Calculated properties

Task: estimate the MN12-SX result for CaCdOS (space group P63mc) (+1.5% uniaxial strain along [0001], other dimensions held).
Answer: theoretical E$_g$ (direct) 2.615 eV

Task: estimate the GW (G₀W₀@PBE) result for F6 Se1 (space group #229) (6 GPa).
Answer: theoretical E$_g$ (direct) 9.238 eV

Task: estimate the HSE result for Ba2 Bi1 Li2 Sb1 (space group #74) (+2% biaxial strain parallel to (001)).
Answer: theoretical E$_g$ (direct) 0.847 eV, E$_{strained}$ − E$_{unstrained}$ 4.314 meV/atom and avg. in-plane stress (+ = tension) 1.127 GPa

Task: estimate the DSH result for Nb1 O4 Sc1 (space group #65) (uniaxial strain ∥ [100]: -1.6%).
Answer: theoretical E$_g$ (direct) 4.504 eV
In the lab, unstrained Nb1 O4 Sc1 (monoclinic wolframite-type, P2/c) shows a band gap of 4.8 eV (powder, UV-vis diffuse reflectance).

Task: estimate the DD-RSH-CAM result for Cl2 H1 Tl1 (space group #11).
Answer: theoretical E$_g$ (direct) 5.477 eV

Q: What does GGA-PBEsol give for Ba2 Nb1 O6 Tl1 (space group #148) (uniaxial strain ∥ [0001]: +1.6%)?
A: The theoretical E$_g$ (direct) is 2.402 eV.

Q: What does RS-DDH give for Pb1 S2 Sn1 (space group #38)?
A: The theoretical E$_g$ (direct) is 1.095 eV.

Task: estimate the evGW0@r2SCAN result for Cl1 P1 Pb1 Sr1 (space group #25).
Answer: theoretical E$_g$ (direct) 2.336 eV and optical transition energy (median) 5.124 eV

Q: What does r²SCAN give for Li1 Sb1 Sr1 (space group #194)?
A: The theoretical E$_g$ (direct) is 1.660 eV.

Task: estimate the HSE result for Cd1 Pb6 S1 Te6 (space group #160).
Answer: theoretical E$_g$ (direct) 1.054 eV

Q: What does HSE give for In2Ga3P4Sb (space group Cm) (-2.4% uniaxial strain along [010])?
A: The theoretical E$_g$ (direct) is 1.348 eV.

Task: estimate the optB88-vdW result for Cl6 Cs3 Rh1 (space group #148).
Answer: theoretical E$_g$ (direct) 1.895 eV

Q: What does r2SCAN+rVV10 give for Mg1 Pb4 Se3 Te2 (space group #166)?
A: The theoretical E$_g$ (direct) is 0.973 eV.

Q: What does DSH give for Nb1 Rb3 Te4 (space group #217)?
A: The theoretical E$_g$ (direct) is 2.497 eV.

Task: estimate the GW (G₀W₀@HSE06) result for AgGaS2 (space group P3m1) (-1.5% uniaxial strain along [11-20]).
Answer: theoretical E$_g$ (direct) 1.901 eV
In experiments on unstrained AgGaS2 (I-42d), the band gap is 2.73 eV.

Q: What does DD-PBE0 give for C5 Fe1 O5 (space group #15) (1.5 GPa)?
A: The theoretical E$_g$ (direct) is 6.561 eV.